Calculated properties

With PET-OMat-S (machine-learned potential), we obtain for TiYAl2O6 (space group P4/mmm) (at 20 GPa) a mean atomic volume of 9.1 Å^3/atom.
With rSCAN, we obtain for Ta4WN5 (space group #187) a mean atomic volume of 10.6 Å^3/atom.
Calculations on WMo3Te8 (space group #25) with GLLB-SC (remark: doubtful) yield an electron effective mass m* of 0.50 m_0.
With GFN1-xTB (tight binding), we obtain for niobium a bulk modulus B0 of 100 GPa. When Nb (Im-3m) is measured, the bulk modulus is 170.2 GPa (300 K).
With rev-vdW-DF2, we obtain for Ge4Se3Te (space group Pm) an E_f of -0.19 eV per atom.
Calculations on M'-type yttrium tantalate (at 15 GPa) with PBE yield a mean atomic volume of 11.5 Å^3/atom. When YTaO4 (P2/c) at ambient pressure is measured, the volume is 12.22 Å³/atom (diffraction).
Calculations on a 2D form of Mo3S4Se2 (-0.5% biaxial strain in its plane) with GFN1-xTB (tight binding) (remark: without LO-TO splitting) yield an ω_max(Γ) of 392 cm⁻¹.
Calculations on Sr2TiSnO6 (space group #87) (at 6 GPa) with PBE yield a theoretical band gap of 3.07 eV.
Calculations on strontium hafnate (space group #127) with WC (remark: doubtful: it includes the strain energy of another functional's geometry) yield a total energy with respect to the Pnma structure of 15.27 meV atom⁻¹.
With PBEsol, we obtain for BaCaTi2O6 (space group #123) (+1% biaxial strain in the (001) plane) (remark: without LO-TO splitting) an ω_max(Γ) of 782 cm⁻¹.
Calculations on cubic SrRuO3 (space group Pm-3m) with PBE yield a net magnetization of 0.30 Bohr magnetons per atom. In the lab, SrRuO3 (orthorhombic perovskite, Pnma) shows a saturation moment per atom of 0.32 μB (single crystal, magnetization).
With optB88-vdW, we obtain for Pb2TiHfO6 (space group #25) (-1% biaxial strain in the (001) plane) a strain energy of 1.977 meV atom⁻¹ and a half-trace of the in-plane stress tensor (compression negative) of -2.264 GPa.
Calculations on In2GeSiO7 (space group #8) (+0.75% biaxial strain in the (100) plane) with PBE yield a strain energy of 0.862 meV atom⁻¹ and a half-trace of the in-plane stress tensor (compression negative) of 1.399 GPa.
With HSE06, we obtain for ScBN2 (space group R3m) a theoretical band gap of 3.62 eV.
With PBEsol, we obtain for ScAl2B5As8 (space group #8) an E_f of 0.05 eV per atom.
Calculations on Hf3Ta2NbC6 (space group #12) (+1% biaxial strain in the (001) plane) with PBE yield a cell length a of 16.89 Å, a lattice parameter b of 3.248 Å, a c lattice constant of 5.569 Å, a density of 12.26 g/cm³, a nearest-neighbor distance averaged over all atoms of 2.269 Å and a shortest Hf nearest-neighbour distance of 2.306 Å.
Calculations on CrSSe (space group #156) (-1.5% biaxial strain in the (0001) plane) with rev-vdW-DF2 yield a density of states within about 0.2 eV of the Fermi energy of 0.587 states/eV per atom, an avg. Fermi velocity vF of 3.118 10⁵ m/s, a spin polarization near EF of 80.87 %, a largest atomic spin magnetic moment of 2.324 μ_B, a strain energy of 3.765 meV atom⁻¹ and a half-trace of the in-plane stress tensor (compression negative) of -2.063 GPa.
With optB88-vdW, we obtain for Pb3S2Se (space group #164) a VRH shear modulus G of 30.59 GPa, a Young's modulus (Voigt–Reuss–Hill average) of 77.52 GPa, a c11 of 94.31 GPa, a c12 of 29.17 GPa and a c13 of 43.04 GPa.
Calculations on RhCo (space group P-6m2) (-2% biaxial strain in the (0001) plane) with LDA yield a net magnetization of 0.90 Bohr magnetons per atom.
With PET-OMat-S (machine-learned potential), we obtain for ZrSi2O6 (space group #21) (at 8 GPa) a mean atomic volume of 16.0 Å^3/atom.
With r2SCAN, we obtain for PtAgCuAl (space group #47) (-0.5% uniaxial strain along [010]) a mean atomic volume of 14.4 Å^3/atom.
With r2SCAN, we obtain for VMoN2 (space group #156) a density of states within about 0.2 eV of the Fermi energy of 0.409 states/eV per atom.
Calculations on Ga2PAs (space group #156) with PBE yield a mh* (harmonic average over directions) of 0.138 m_0.
Calculations on shandite-type Ni3Sn2S2 (space group #166) (at 5 GPa) with LDA yield a theoretical band gap of 0.00 eV. As measured, Ni3Sn2S2 (R-3m) at ambient pressure has a band gap of 0 eV (metallic, no gap).